Computed values

SnPb3Te4 (#221)
functional: r2SCAN+rVV10
cell volume per atom: 33.6 Å³/atom

Al2PAs (R3m)
functional: PET-OMAD-S+D3(BJ) (machine-learned potential)
cell volume per atom: 21.1 Å³/atom

InAl3 (Pmmm)
functional: PET-OMat-S (machine-learned potential)
cell volume per atom: 19.5 Å³/atom

ZnCd2Hg3S3Te3 (#8)
functional: r2SCAN meta-GGA
cell volume per atom: 29.3 Å³/atom

Ta2O5 (#59)
functional: PET-OMAD-S (machine-learned potential)
cell volume per atom: 13.8 Å³/atom
experiment: Ta2O5 (Pmmm): volume 12.73 Å³/atom (diffraction)

C14 Be2V (#194)
functional: DFT (PBEsol)
cell volume per atom: 9.5 Å³/atom

In4AlP3As2 (Cm)
functional: DFT-LDA
cell volume per atom: 24.8 Å³/atom

Ru (#63)
functional: PET-OMat-S (machine-learned potential)
cell volume per atom: 13.8 Å³/atom
experiment: Ru (P63/mmc): volume 13.55 Å³/atom (diffraction)

WMoIrCoCu4 (#38)
functional: r2SCAN meta-GGA
cell volume per atom: 12.9 Å³/atom

LiMoC2 (#166)
functional: DFT (PBEsol)
cell volume per atom: 10.3 Å³/atom

ordered Ca3Sn0.5Ge0.5O (#123)
functional: DFT (PBEsol)
cell volume per atom: 21.1 Å³/atom

PtPdSe4 (#14)
functional: DFT (PBEsol)
cell volume per atom: 21.9 Å³/atom

wurtzite CdTe (#186)
functional: bond-order (force field)
cell volume per atom: 34.1 Å³/atom
experiment: CdTe (F-43m): volume 34.01 Å³/atom (diffraction)

C49 TiSi2 (#63)
functional: DFT (PBEsol)
cell volume per atom: 13.9 Å³/atom
experiment: TiSi2 (Fddd): volume 14.14 Å³/atom (diffraction)

M-carbon (C) (#12)
functional: PET-OMAD-S (machine-learned potential)
cell volume per atom: 5.9 Å³/atom
experiment: C (Fd-3m): volume 5.67 Å³/atom (diffraction)

Sc2AlGa3N6 (#12)
functional: SevenNet-l3i5 (machine-learned potential)
cell volume per atom: 10.2 Å³/atom

ordered Hf0.5Ti0.5SnO4 (#44)
functional: DFT (PBE)
cell volume per atom: 12.2 Å³/atom

PtGa (C2)
functional: DFT (PBEsol)
cell volume per atom: 16.8 Å³/atom

Sc2TiSiO7 (#8)
functional: PBE+U
cell volume per atom: 12.6 Å³/atom

Ba2Sr2IrRhO8 (#38)
functional: r2SCAN+rVV10
remark: doubtful
cell volume per atom: 14.5 Å³/atom

B8 MgTe
functional: AM05
cell volume per atom: 26.4 Å³/atom
experiment: MgTe (P63mc): volume 32.42 Å³/atom (diffraction)

TiSiN2O (Cc)
functional: DFT (PBEsol)
cell volume per atom: 14.1 Å³/atom

GaAlN2 (P3m1)
functional: r2SCAN meta-GGA
cell volume per atom: 10.9 Å³/atom

SnPS3 (#148)
functional: rev-vdW-DF2
cell volume per atom: 24.0 Å³/atom
experiment: SnPS3 (P21/c): volume 22.66 Å³/atom (diffraction)

Zn2SnSiO6 (R3)
functional: rigid-ion Morse (force field)
cell volume per atom: 9.9 Å³/atom

Sc4FeCo3Rh4 (#10)
functional: DFT (PBE)
cell volume per atom: 15.2 Å³/atom

AuCuO4F2 (#5)
functional: PBE+D3(BJ)
cell volume per atom: 13.3 Å³/atom

cubic InN
functional: DFT (PBE)
cell volume per atom: 16.0 Å³/atom
experiment: InN (P63mc): volume 15.39 Å³/atom (diffraction)

BCT-ZnO
functional: PET-OMAD-S (machine-learned potential)
cell volume per atom: 12.3 Å³/atom
experiment: ZnO (P63mc): volume 11.90 Å³/atom (298 K, diffraction)

AgAu3 (#221)
functional: DFT (PBE)
cell volume per atom: 18.0 Å³/atom

omega-Ti
functional: MEAM (force field)
cell volume per atom: 17.7 Å³/atom
experiment: Ti (P63/mmc): volume 17.66 Å³/atom (diffraction)

Cs5Sr2Bi3 (#139)
functional: DFT (PBE)
cell volume per atom: 53.0 Å³/atom